First-principles data

crystal & space group & method & remark & result & experiment \\
\hline
Cr2SeCl8 & C2/m & r2SCAN+rVV10 & - & maximum local magnetic moment 2.71 μB; net magnetization 0.00 T; energy of the lowest non-ferromagnetic order relative to the ferromagnetic state -2 meV per magnetic atom & - \\
MnSbF8 & C2 & r2SCAN+U & - & maximum local magnetic moment 3.15 μB; net magnetization 0.00 T; energy of the lowest non-ferromagnetic order relative to the ferromagnetic state -1 meV per magnetic atom & - \\
Cs2CuF6 (cesium copper fluoride) & I4/mmm & HSE06 hybrid DFT & - & maximum local magnetic moment 0.52 μB; net magnetization 0.06 T; energy of the lowest non-ferromagnetic order relative to the ferromagnetic state 0.0 meV per magnetic atom & - \\
CsMgFeSeS2 & Cmcm & r2SCAN+rVV10 & - & maximum local magnetic moment 3.46 μB; net magnetization 0.00 T; energy of the lowest non-ferromagnetic order relative to the ferromagnetic state -214.9 meV per magnetic atom & - \\
MnF3 & C2/m & r2SCAN+U & - & maximum local magnetic moment 3.35 μB; net magnetization 0.87 T; energy of the lowest non-ferromagnetic order relative to the ferromagnetic state 18 meV per magnetic atom & MnF3 (monoclinic, C2/c): ordered moment = 4 μB (for Mn, neutron diffraction) \\
LuCrOSe2 & C2/m & r2SCAN meta-GGA & the magnetic order is undecided & maximum local magnetic moment 2.83 μB; net magnetization 0.41 T; magnitude of the spin polarization at the Fermi level 72 %; energy of the lowest non-ferromagnetic order relative to the ferromagnetic state 3 meV per magnetic atom & - \\
K2FeAuI6 (potassium iron gold iodide) & P21/c & r2SCAN+rVV10 & - & maximum local magnetic moment 3.81 μB; net magnetization 0.00 T; energy of the lowest non-ferromagnetic order relative to the ferromagnetic state -20 meV per magnetic atom & - \\
SrBeCm2O5 & C2 & r2SCAN meta-GGA & - & maximum local magnetic moment 6.48 μB; net magnetization 0.00 T; energy of the lowest non-ferromagnetic order relative to the ferromagnetic state -18 meV per magnetic atom & - \\
intermetallic NaEuAu2 & Cmcm & DFT (PBE) & - & maximum local magnetic moment 6.74 μB; net magnetization 0.82 T; magnitude of the spin polarization at the Fermi level 49 %; energy of the lowest non-ferromagnetic order relative to the ferromagnetic state 11 meV per magnetic atom & - \\
Fe2OsO6 (iron osmium oxide) & P-31m & r2SCAN+U & - & maximum local magnetic moment 3.89 μB; net magnetization 1.02 T; magnitude of the spin polarization at the Fermi level 100 %; energy of the lowest non-ferromagnetic order relative to the ferromagnetic state 100 meV per magnetic atom & - \\
RbCrH4 (rubidium chromium hydride) & P-62m & r2SCAN meta-GGA & - & maximum local magnetic moment 2.13 μB; net magnetization 0.00 T; energy of the lowest non-ferromagnetic order relative to the ferromagnetic state -92 meV per magnetic atom & - \\
Cu2CoBr4 (copper cobalt bromide) & I-42m & r2SCAN+U+rVV10 & - & maximum local magnetic moment 2.55 μB; net magnetization 0.00 T; energy of the lowest non-ferromagnetic order relative to the ferromagnetic state -2 meV per magnetic atom & - \\
Na4Fe3O8 (sodium iron oxide) & R-3m & r2SCAN+U & the magnetic order is undecided & maximum local magnetic moment 3.40 μB; net magnetization 0.87 T; energy of the lowest non-ferromagnetic order relative to the ferromagnetic state 1 meV per magnetic atom & - \\
CrF3 (chromium trifluoride) & I4132 & r2SCAN+U+rVV10 & - & maximum local magnetic moment 2.42 μB; net magnetization 0.49 T; energy of the lowest non-ferromagnetic order relative to the ferromagnetic state 4 meV per magnetic atom & CrF3 (R-3c): ordered moment = 3 μB (for Cr, 4.2 K) \\
BaAgFeIrO6 & R3 & r2SCAN+U & - & maximum local magnetic moment 3.93 μB; net magnetization 0.00 T; energy of the lowest non-ferromagnetic order relative to the ferromagnetic state -59 meV per magnetic atom & - \\
VPO4·H2O & C2/c & r2SCAN+U+rVV10 & - & maximum local magnetic moment 1.52 μB; net magnetization 0.27 T; energy of the lowest non-ferromagnetic order relative to the ferromagnetic state 1 meV per magnetic atom & - \\
EuMoO4Cl & P-1 & r2SCAN meta-GGA & the magnetic order is undecided & maximum local magnetic moment 6.00 μB; net magnetization 0.55 T; energy of the lowest non-ferromagnetic order relative to the ferromagnetic state 0.0 meV per magnetic atom & - \\
Ni2F7 (nickel fluoride) & Imma & r2SCAN+U & - & maximum local magnetic moment 1.28 μB; net magnetization 0.11 T; magnitude of the spin polarization at the Fermi level 100 %; energy of the lowest non-ferromagnetic order relative to the ferromagnetic state 9 meV per magnetic atom & - \\
intermetallic CrRh & Pmma & r2SCAN meta-GGA & - & maximum local magnetic moment 2.76 μB; net magnetization 0.00 T; magnitude of the spin polarization at the Fermi level 0.0 %; energy of the lowest non-ferromagnetic order relative to the ferromagnetic state -463 meV per magnetic atom & - \\
Cs2MnVI6 (cesium manganese vanadium iodide) & Fm-3m & r2SCAN+U & - & maximum local magnetic moment 4.62 μB; net magnetization 0.24 T; energy of the lowest non-ferromagnetic order relative to the ferromagnetic state 8 meV per magnetic atom & - \\
AgF3 (silver(III) fluoride) & R-3c & r2SCAN meta-GGA & - & maximum local magnetic moment 0.47 μB; net magnetization 0.00 T; energy of the lowest non-ferromagnetic order relative to the ferromagnetic state -23 meV per magnetic atom & - \\
La3CrAs5 (lanthanum chromium arsenide) & P63/mcm & DFT (PBE) & - & maximum local magnetic moment 2.33 μB; net magnetization 0.00 T; magnitude of the spin polarization at the Fermi level 0.0 %; energy of the lowest non-ferromagnetic order relative to the ferromagnetic state -10 meV per magnetic atom & - \\
Mn3SbO6 & P1 & r2SCAN+U & - & maximum local magnetic moment 4.15 μB; net magnetization 0.41 T; energy of the lowest non-ferromagnetic order relative to the ferromagnetic state -21.7 meV per magnetic atom & - \\
Cs2FeCrS4 (cesium iron chromium sulfide) & C2/m & r2SCAN+rVV10 & - & maximum local magnetic moment 3.19 μB; net magnetization 0.00 T & - \\
K4Fe3F12 (potassium iron fluoride) & R-3m & DFT (PBE) & - & maximum local magnetic moment 3.71 μB; net magnetization 0.00 T; energy of the lowest non-ferromagnetic order relative to the ferromagnetic state -51 meV per magnetic atom & net moment = 0.285 μB/atom (at 10 K, by magnetisation and neutron diffraction, on a powder) \\
K2MgMnF6 & P4/mmm & r2SCAN+U & - & maximum local magnetic moment 4.19 μB; net magnetization 0.00 T; energy of the lowest non-ferromagnetic order relative to the ferromagnetic state -13 meV per magnetic atom & - \\
Cs2BaVI6 & P21/c & DFT (PBE) & - & maximum local magnetic moment 2.63 μB; net magnetization 0.00 T; energy of the lowest non-ferromagnetic order relative to the ferromagnetic state -1 meV per magnetic atom & - \\
K2TiIrO6 & Fm-3m & r2SCAN+U & - & maximum local magnetic moment 0.79 μB; net magnetization 0.00 T; magnitude of the spin polarization at the Fermi level 0.0 %; energy of the lowest non-ferromagnetic order relative to the ferromagnetic state -130.5 meV per magnetic atom & - \\
CsCrBrCl2 & I4/mcm & r2SCAN+U+rVV10 & - & maximum local magnetic moment 3.49 μB; net magnetization 0.34 T; energy of the lowest non-ferromagnetic order relative to the ferromagnetic state 15 meV per magnetic atom & - \\
La2CoSn4 & Amm2 & r2SCAN meta-GGA & - & maximum local magnetic moment 1.32 μB; net magnetization 0.00 T; magnitude of the spin polarization at the Fermi level 0.0 %; energy of the lowest non-ferromagnetic order relative to the ferromagnetic state -23 meV per magnetic atom & - \\
BaMn2GeAs & I4mm & r2SCAN meta-GGA & - & maximum local magnetic moment 3.79 μB; net magnetization 0.00 T; magnitude of the spin polarization at the Fermi level 0.0 %; energy of the lowest non-ferromagnetic order relative to the ferromagnetic state -206 meV per magnetic atom & - \\
MgFeO2 (magnesium iron oxide) & C2/c & r2SCAN+U & - & maximum local magnetic moment 3.40 μB; net magnetization 0.00 T; energy of the lowest non-ferromagnetic order relative to the ferromagnetic state -24.6 meV per magnetic atom & - \\